crystal; symmetry; case; method; result; experimental value
monoclinic KS10Sn4Y; C2/m; -; r2SCAN+rVV10; magnetic moment per atom 0.00 Bohr magnetons per atom; -
CuTaWO7; C2/c; -; r2SCAN+rVV10; average volume per atom 11.8 Å³ per atom; -
hexagonal CLu2MnN2O3; P-6m2; -; HSE06 hybrid DFT; theoretical smallest direct gap 2.70 eV; -
orthorhombic B3Fe5Mn; Fmmm; -; r2SCAN meta-GGA; magnetic moment per atom 1.59 Bohr magnetons per atom; -
NiMnO2; P3m1; -; r2SCAN meta-GGA; "highest magnetic moment on any atom 3.67 μB; saturation magnetization 0.00 T; ferromagnetic stabilization energy relative to the lowest competing magnetic order -161 meV per magnetic atom"; -
PmP2O6Br; P21/c; -; r2SCAN+rVV10; E_f -2.65 eV/atom; -
Y2Rh3AuHg2; Cmmm; (221) surface; r2SCAN+rVV10; work function Φ 4.30 eV; -
CoHfSnO6; P-1; -; r2SCAN+U+rVV10; "highest magnetic moment on any atom 0.98 μB; saturation magnetization 0.00 T; ferromagnetic stabilization energy relative to the lowest competing magnetic order -10 meV per magnetic atom"; -
rhombohedral Ge3MoO6; R-3; -; r2SCAN+U; "highest magnetic moment on any atom 1.67 μB; saturation magnetization 0.00 T; ferromagnetic stabilization energy relative to the lowest competing magnetic order -408 meV per magnetic atom"; -
tetragonal BeFe2Ir; P4/nmm; -; r2SCAN meta-GGA; E_f -0.17 eV/atom; -
Y3Fe4Rh2Ge2Si4; I4/mmm; -; r2SCAN meta-GGA; E_f -0.74 eV/atom; -
tetragonal FeGa; P4/mmm; -; r2SCAN meta-GGA; average volume per atom 13.0 Å³ per atom; FeGa (R-3m): volume = 13.33 Å³/atom (diffraction)
orthorhombic BaCr2O5Pb; Pca21; -; r2SCAN+U; "ρ 6.43 g/cm^3; energy relative to competing phases 34 meV per atom"; -
hexagonal Ge2N4V; P63/mmc; j: 0.0, double counting: fixed, bands: pbesol, kelvin: 600; PBEsol+DMFT at 600 K with J = 0 eV and a fixed double counting, paramagnetic; "theoretical paramagnetic-phase band gap from dynamical mean-field theory 0.0 eV; DMFT mass renormalization 1.42; linear specific-heat coefficient γ (DMFT, per f.u.) 17.8 mJ/(mol K²); largest long-time local moment (z component, paramagnetic DMFT) 0.33 μB; max. local √⟨m_z²⟩ (DMFT) 1.54 μB"; -
rhombohedral BeCl4Li2; R-3; -; r2SCAN0; average volume per atom 22.5 Å³ per atom; -
triclinic CuNO6W; P-1; -; r2SCAN+rVV10; "ρ 5.60 g/cm^3; energy relative to competing phases 38 meV per atom; energy of cohesion 5.10 eV/atom"; -
triclinic Au2O6RuSc; P-1; -; r2SCAN meta-GGA; average volume per atom 16.6 Å³ per atom; -
tetragonal CoNbY; P4/mmm; -; r2SCAN meta-GGA; "ρ 6.94 g/cm^3; energy relative to competing phases 199 meV per atom; energy of cohesion 4.98 eV/atom; density of states at the Fermi level 0.96 per eV per atom"; -
BiAl3O6; P-1; -; r2SCAN+rVV10; average volume per atom 12.3 Å³ per atom; -
monoclinic bismuth manganese trioxide; C2/c; -; r2SCAN+U; "ρ 8.41 g/cm^3; energy relative to competing phases 21 meV per atom"; BiMnO3 (perovskite): density = 8.43 g/cm³ (from unit-cell volume)
NaSr5Ti4V2N12; P4mm; double counting: fixed, bands: pbesol, kelvin: 600; PBEsol+DMFT at 600 K with a fixed double counting, paramagnetic; "theoretical paramagnetic-phase band gap from dynamical mean-field theory 0.0 eV; DMFT mass renormalization 1.29; linear specific-heat coefficient γ (DMFT, per f.u.) 8.0 mJ/(mol K²); largest long-time local moment (z component, paramagnetic DMFT) 0.26 μB; max. local √⟨m_z²⟩ (DMFT) 1.64 μB"; -
beta-Bi2Rh; -; -; r2SCAN+DMFT at 600 K with a fixed double counting, paramagnetic; "theoretical paramagnetic-phase band gap from dynamical mean-field theory 0.0 eV; DMFT mass renormalization 1.05; linear specific-heat coefficient γ (DMFT, per f.u.) 1.1 mJ/(mol K²); max. local √⟨m_z²⟩ (DMFT) 1.16 μB; largest long-time local moment (z component, paramagnetic DMFT) 0.02 μB"; Bi2Rh (phase not stated): band gap = 0 eV (a metal, no gap)
trigonal B6Nb2O6Sc7; P-3m1; -; r2SCAN meta-GGA; "G-modulus 148 GPa; Young's modulus (Y) 362 GPa"; -
hexagonal BFe4Y; P6/mmm; -; r2SCAN meta-GGA; E_f -0.16 eV/atom; -